Simulation summary

* SrMgAg2In2 in P-3m1: HISS (remark: without LO-TO splitting) maximum zone-center phonon frequency (no LO-TO splitting) 182 cm⁻¹
* GdCuO2 in P63/mmc, -3% biaxial strain in the (0001) plane, other dimensions held: DFT-r2SCAN (remark: without LO-TO splitting) maximum zone-center phonon frequency (no LO-TO splitting) 769 cm⁻¹
* ScZrN2 in P4/mmm, uniaxial strain ε = -1.5% along [110]: DFT-PBEsol (remark: without LO-TO splitting) maximum zone-center phonon frequency (no LO-TO splitting) 552 cm⁻¹
* La2Fe2O3S2 in I4/mmm: DFT-PBEsol (remark: without LO-TO splitting) maximum zone-center phonon frequency (no LO-TO splitting) 503 cm⁻¹
* Cu7Si in Fm-3m, uniaxial strain ε = +1% along [110]: DFT-HSE06 (remark: without LO-TO splitting) maximum zone-center phonon frequency (no LO-TO splitting) 269 cm⁻¹
* titanium nitride bromide in R-3m, uniaxial strain ε = -1% along [11-20]: MACE-MPA-0+D3(BJ) (machine-learned potential) (remark: without LO-TO splitting) maximum zone-center phonon frequency (no LO-TO splitting) 523 cm⁻¹
* In2Ge2ScGaS6 in C2: DFT-r2SCAN (remark: without LO-TO splitting) maximum zone-center phonon frequency (no LO-TO splitting) 287 cm⁻¹
* cobalt phosphoselenide in Pmn21: DFT-r2SCAN (remark: without LO-TO splitting) maximum zone-center phonon frequency (no LO-TO splitting) 416 cm⁻¹
* tetragonal zircon BiVO4 in I41/amd, +4.5% uniaxial strain along [001]: DFT-r2SCAN (remark: without LO-TO splitting) maximum zone-center phonon frequency (no LO-TO splitting) 870 cm⁻¹ [experiment: unstrained BiVO4 (I41/amd): highest zone-centre phonon 858 cm⁻¹ (Raman)]
* CsLiPdO2 in C2/m: DFT-HSE06 (remark: without LO-TO splitting) maximum zone-center phonon frequency (no LO-TO splitting) 596 cm⁻¹
* SrO3 in Aea2: SevenNet-0+D3(BJ) (machine-learned potential) (remark: without LO-TO splitting) maximum zone-center phonon frequency (no LO-TO splitting) 806 cm⁻¹
* CdSnS2 in C2/m, +2.4% biaxial strain in the (001) plane, other dimensions held: CHGNet 0.3.0 (machine-learned potential) (remark: without LO-TO splitting) maximum zone-center phonon frequency (no LO-TO splitting) 174 cm⁻¹
* RhTaO4 in I41md: DFT-r2SCAN (remark: without LO-TO splitting) maximum zone-center phonon frequency (no LO-TO splitting) 837 cm⁻¹
* PtAs2O2 in R-3m, at 3 GPa: rVV10 (remark: without LO-TO splitting) maximum zone-center phonon frequency (no LO-TO splitting) 545 cm⁻¹
* ordered In0.8Al0.2P0.8Sb0.2 in Imm2, uniaxial strain ε = +1.5% along [010]: DFT-PBEsol (remark: without LO-TO splitting) maximum zone-center phonon frequency (no LO-TO splitting) 382 cm⁻¹
* NiAu in P4/nmm: HSEsol (remark: doubtful: the cell isn't fully relaxed; without LO-TO splitting) maximum zone-center phonon frequency (no LO-TO splitting) 246 cm⁻¹
* Zr4AlC2P in P-6m2: DFT-PBEsol (remark: without LO-TO splitting) maximum zone-center phonon frequency (no LO-TO splitting) 543 cm⁻¹
* ZrSn2S4Se2 in P3m1, uniaxial strain ε = -3% along [11-20]: HSE06+D3(BJ) (remark: without LO-TO splitting) maximum zone-center phonon frequency (no LO-TO splitting) 375 cm⁻¹
* Co6Zn3Si2Ge in Cmmm, ε_biax = +2% in the (001) plane, all other strains zero: SevenNet-0 (machine-learned potential) (remark: without LO-TO splitting) maximum zone-center phonon frequency (no LO-TO splitting) 321 cm⁻¹
* NiPtPd8Bi2 in C2/m, at p = 3 GPa: DFT-PBEsol (remark: without LO-TO splitting) maximum zone-center phonon frequency (no LO-TO splitting) 211 cm⁻¹
* VNbP2 in P-3m1: DFT-r2SCAN (remark: without LO-TO splitting) maximum zone-center phonon frequency (no LO-TO splitting) 410 cm⁻¹
* InGaTe3 in Cmc21, uniaxial strain ε = +4.5% along [100]: r²SCAN+D3(BJ) (remark: without LO-TO splitting) maximum zone-center phonon frequency (no LO-TO splitting) 232 cm⁻¹
* CdSnAsSb in R3m, +4.5% strain along [0001], no Poisson relaxation: PET-OMat-S (machine-learned potential) (remark: without LO-TO splitting) maximum zone-center phonon frequency (no LO-TO splitting) 199 cm⁻¹
* Co2SbAsS2 in P21, +3% uniaxial strain along [001]: DFT-r2SCAN (remark: without LO-TO splitting) maximum zone-center phonon frequency (no LO-TO splitting) 384 cm⁻¹